Calculated properties

compound & symmetry & system & measured & theory & remark & result \\
\hline
Hf4ZrSe10 & C2/m & sheet, 1 layer & - & LDA & - & ionization energy 5.7 eV \\
ClHg₄IN₂ & P6₃/mmc, No. 194 & - & - & LDA & doubtful: it includes the strain energy of another functional's geometry & formation energy per atom 0.1 eV/atom \\
zinc metasilicate & R3m, No. 160 & (112̄0) surface plane, 9.4 Å thick layer & - & optPBE-vdW & - & E_vac − E_CBM 4.3 eV \\
Cr₆GaGe & Pm3̄, No. 200 & - & - & LDA & - & average DOS within approximately ±0.4 eV of the Fermi level 0.721 states/eV per atom \\
BiLaSb₃Y₃ & Immm, No. 71 & - & - & HSE06 & doubtful: it includes the strain energy of another functional's geometry & formation energy referenced to the I4/mmm phases of La₄Sb₃Bi and Y₄Sb₃Bi 22.51 meV/atom \\
BIr₆Zr₂ & Fm3̄m, No. 225 & (111) surface plane, 13.9 Å thick layer & - & HSEsol & - & average DOS within approximately ±0.2 eV of the Fermi level 0.338 states/eV per atom \\
CrNi14Cu & P4/mmm & - & - & PBEsol+DMFT & - & largest long-lived d-shell local moment in the paramagnetic state 2.608 μ_B; largest instantaneous d-electron local moment 3.172 μ_B \\
manganese(II) fluorosulfate & P3̄, No. 147 & - & - & LDA & - & largest on-site spin moment 4.803 μ_B \\
nickel(II) chloride & P6₃mc, No. 186 & - & NiCl2 (R-3m): ordered moment = 2.11 μB (for Ni) & TASK & - & largest on-site spin moment 1.595 μ_B \\
HgS₃SeZn₃ & R3m, No. 160 & v_Se⁰ center, pure-element reservoirs, 32-atom supercell & - & PBEsol & - & E_form 2.1 eV \\
GaMg₂ & P6̄2m, No. 189 & Pb_Mg center (13-fold site), 1 out of 18 & - & r2SCAN & doubtful & average DOS within approximately ±0.4 eV of the Fermi level 0.313 states/eV per atom \\
Br₄I₂K₂Ti & C2/m, No. 12 & (001) surface plane, 18.7 Å thick layer & - & PBEsol & - & specific surface energy 0.1 J/m^2 \\
ordered RhGa₀.₂₅Al₀.₇₅ & P4/mmm, No. 123 & Au_Rh center, 1 out of 16 & - & rMS-RPBEl & - & average DOS within approximately ±0.4 eV of the Fermi level 0.430 states/eV per atom \\
CGaMn₃ & R3̄m, No. 166 & - & CGaMn3 (Pm-3m): ordered moment = 1.8 μB (for Mn, in the antiferromagnetic state, by neutron diffraction) & PBEsol & - & average DOS within approximately ±0.4 eV of the Fermi level 0.875 states/eV per atom; DOS spin polarization near EF -26.71 %; largest on-site spin moment 1.215 μ_B \\
Cs₄O₄Rh & C2/m, No. 12 & - & - & AM05 & doubtful: it includes the strain energy of another functional's geometry & formation energy per atom -1.3 eV/atom \\
Sb₂Sc₃Te & P6₃/mmc, No. 194 & P_Te center, 1 out of 6 & - & r2SCAN & - & a-axis lattice constant 4.144 Å; lattice parameter c 20.31 Å; average distance from the impurity site to the 6 nearest atoms 2.787 Å; ΔV_atom/V_atom -1.378 % \\
Zn7Se5Te2 & R3m & neutral Se interstitial, 42-atom cell, from the pure elements & - & PET-OMat-S (machine-learned potential) & - & E_form 1.6 eV \\
CsCl-type RuV & - & (110) surface plane, 4.2 Å thick layer & - & HSE06 & doubtful: it includes the strain energy of another functional's geometry & specific surface energy 2.4 J/m^2 \\
InGa4Al3N8 & Pm & neutral Ga vacancy (site 4 of 4), 64-atom cell, from the pure elements & - & PBEsol & - & E_form 7.7 eV \\
Ga₄GeSe₇ & Pc, No. 7 & - & - & HISS & - & calculated largest Eg near the Fermi energy 2.848 eV; calculated energy gap between occupied and unoccupied states 2.848 eV \\
BC₃Ca₄Ru₄ & I4mm, No. 107 & - & - & LDA & - & average DOS within approximately ±0.4 eV of the Fermi level 0.545 states/eV per atom \\
Mn₂SiY & R3m, No. 160 & (112̄0) surface plane, 9.6 Å thick layer & - & MACE-MPA-0 (machine-learned potential) & - & specific surface energy 1.7 J/m^2 \\
MgScTaO5 & Amm2 & N substituting for O (site 2 of 6), 1 in 30 & - & r2SCAN+rVV10 & - & total magnetization of the cell 1 μ_B; largest on-site spin moment 0.632 μ_B \\
SSb₂SeTe & P1, No. 1 & - & - & HSE06+D3(BJ) & - & calculated largest Eg near the Fermi energy 0.449 eV; calculated energy gap between occupied and unoccupied states 0.449 eV \\